Computed values

## Zr2Co2Au in Immm
PET-OMat-S (machine-learned potential) results
volume: 16.5 Å³/atom

## Nb2WB6 in R-3m
HISS results
volume: 8.9 Å³/atom

## Na2CdSnS4 in I-4
PET-MAD-S 1.6 (machine-learned potential) results
volume: 26.6 Å³/atom

## Fe2CoGe in P4/mmm, (100) in-plane biaxial strain of -0.5%
r2SCAN meta-GGA results
volume: 12.2 Å³/atom

## GaAl2B2N5 in Imm2
r2SCAN meta-GGA results
volume: 8.6 Å³/atom

## TaMn4Ru in F-43m, (111) in-plane biaxial strain of -2%
DFT (PBEsol) results
volume: 11.7 Å³/atom

## BaTaNbO6 in Cm, uniaxial strain ∥ [001]: -0.75%
PET-MAD-S 1.6+D3(BJ) (machine-learned potential) results
volume: 15.4 Å³/atom

## epsilon1-copper germanide in Pmmn, uniaxial strain ∥ [001]: -1.5%
vdW-DF-cx results
volume: 12.5 Å³/atom

## MgCu2SiS2TeSe in P1
WC results
volume: 21.2 Å³/atom

## Li2SiS3 in Imm2
DFT (PBEsol) results
volume: 19.0 Å³/atom

## Ba3Ca2Bi2O2 in P-4m2
vdW-DF3-opt2 results
volume: 30.2 Å³/atom

## Nb3Ru in Fm-3m, at 10 GPa
CHGNet 0.3.0 (machine-learned potential) results
volume: 16.3 Å³/atom

## K2AgSb in Cmcm
WC results
volume: 33.1 Å³/atom
expt.: K2AgSb (C2221): volume 33.97 Å³/atom (diffraction)

## NaScMnCl6 in P312
r2SCAN meta-GGA results
volume: 24.6 Å³/atom

## HfZrNi2 in Amm2
r2SCAN meta-GGA results
volume: 16.3 Å³/atom

## Ga2Se2Te in Immm
PET-OMAD-S (machine-learned potential) results
volume: 23.9 Å³/atom
expt.: Ga2Se2Te (I41md): volume 28.26 Å³/atom (diffraction)

## La2PtAg3 in Pmm2
r2SCAN+rVV10 results
volume: 23.7 Å³/atom

## La3AlO in Pm-3m
HISS results
volume: 25.6 Å³/atom

## Ba2AuN in R-3m
DFT (PBEsol) results
volume: 26.9 Å³/atom

## Ba2HfMnO6 in Fm-3m
HISS results
remark: not the ground state
volume: 12.8 Å³/atom

## cubic perovskite CsHgF3 in Pm-3m
DFT-LDA results
volume: 18.2 Å³/atom
expt.: volume 19.09 Å³/atom (diffraction)

## V3Mo2 in R-3m
r2SCAN meta-GGA results
volume: 14.1 Å³/atom

## SrSnO3 (strontium stannate) in R-3c
LAK results
volume: 13.5 Å³/atom
expt.: SrSnO3 (Pnma): volume 13.13 Å³/atom (diffraction)

## cubic NO2 in Im-3
r2SCAN+D3(BJ)-ATM results
volume: 12.8 Å³/atom
expt.: volume 12.94 Å³/atom (100 K, diffraction)